orthorhombic ordered AlAs$_{0.5}$P$_{0.5}$ (space group C222); HSE; computed electronic band gap: 2.10 eV
Ta5Fe (space group P4/mmm), +2.4% biaxial strain in the (100) plane, other dimensions held; EAM (force field); ΔE vs. the undeformed cell: 21.91 meV per atom; average of the two in-plane principal stresses (tension taken as positive): 8.449 GPa
Ti2AlSiGe (space group Imm2); GGA-PBEsol; bulk modulus B: 134 GPa
triclinic AlBr$_2$I (space group P-1), under 6 GPa; HSE06+D3; volume per atom: 26.4 A^3/atom
YLaSi2 (space group Amm2); GGA-PBEsol; bulk resistivity at room temperature: 42.0 μΩ-cm
trigonal ordered Ga$_{0.25}$In$_{0.75}$As (space group P-3m1), shear strain of +4.5% between the [1-100] and [0001] directions; CHGNet 0.3.0 (machine-learned potential) (remark: without LO-TO splitting); highest optical phonon frequency at Γ: 140 1/cm
tetragonal In$_2$Sr$_2$O$_5$ (space group P4/mmm); HSE; computed direct band gap: 2.696 eV
cubic Ru$_3$Pt (space group Pm-3m); mBEEF; volume per atom: 13.5 A^3/atom
rhombohedral MoTa$_4$ (space group R-3m), +0.75% axial strain in the [11-20] direction; GGA-PBEsol; minimum optical phonon frequency ω$_{min}$ at the Γ point (imaginary modes negative): 125.5 1/cm
cubic OsSrK$_2$O$_6$ (space group Fm-3m); r²SCAN+D3(BJ) (remark: doubtful); directionally averaged hole effective mass (harmonic mean): 2.766 m_0
monoclinic Cs$_5$HBr$_3$F (space group Cm); HSE; formation energy: -1.72 eV per atom
tetragonal ZrGeO$_4$ (space group I4$_1$/amd); HSE06+BSE; refractive index at λ = 589 nm from the Bethe–Salpeter equation: 2.100
hexagonal Pt$_3$Ta$_4$ (space group P6/mmm); r²SCAN; phonon contribution to the basal-plane electrical resistivity at room temperature: 45.23 μΩ-cm; c-axis electron-phonon resistivity at room temperature: 19.79 μΩ-cm; λ: 0.581; electronic MFP λ$_e$ (T = 300 K): 4.036 nm
VPtGa (space group F-43m); SCAN; formation energy: -0.75 eV per atom
rhombohedral In$_2$Ag (space group R-3m); OFR2; volume per atom: 22.4 A^3/atom [measured: In2Ag (I4/mcm): volume 22.17 Å³/atom (diffraction)]
orthorhombic Mg$_2$BaO$_3$ (space group Immm); PET-OMat-S (machine-learned potential); average κ$_L$ at room temperature: 7.676 W/m-K; mean κ$_{lat}$ of the monoisotopic crystal at room temperature: 7.802 W/m-K
tetragonal Mn$_2$YSi$_2$ (space group I4/mmm), fixed ScMn$_2$Si$_2$ cell; r²SCAN (remark: doubtful; without LO-TO splitting); highest optical phonon frequency at Γ: 411 1/cm
rhombohedral ordered In$_{0.25}$Ga$_{0.75}$N (space group R3m), shear strain of +1.5% between the [1-100] and [11-20] directions; SevenNet-0 (machine-learned potential); minimum optical phonon frequency ω$_{min}$ at the Γ point (imaginary modes negative): 76.45 1/cm
orthorhombic CoIr$_2$Ru$_2$ (space group Immm); GGA-PBEsol; formation energy: 0.04 eV per atom
cubic NbHfF$_6$ (space group Fm-3m); RPA@r²SCAN (remark: doubtful: a missing or small moment may come from starting with too little spin, or none); formation energy: -3.05 eV per atom
MgZnO2 (space group Cmmm), +1.5% biaxial strain in the (001) plane, other dimensions held; r²SCAN; ΔE vs. the undeformed cell: 4.068 meV per atom; average of the two in-plane principal stresses (tension taken as positive): 3.599 GPa
trigonal AgBiSeS (space group P3m1), fixed YAgSeS cell; r²SCAN; computed electronic band gap: 0.50 eV
monoclinic Pb$_3$Ca$_2$O$_8$ (space group C2/m); HISS; computed direct band gap: 3.271 eV
trigonal AlIn$_2$N$_3$ (space group P3m1); vdW-DF-cx; computed electronic band gap: 0.35 eV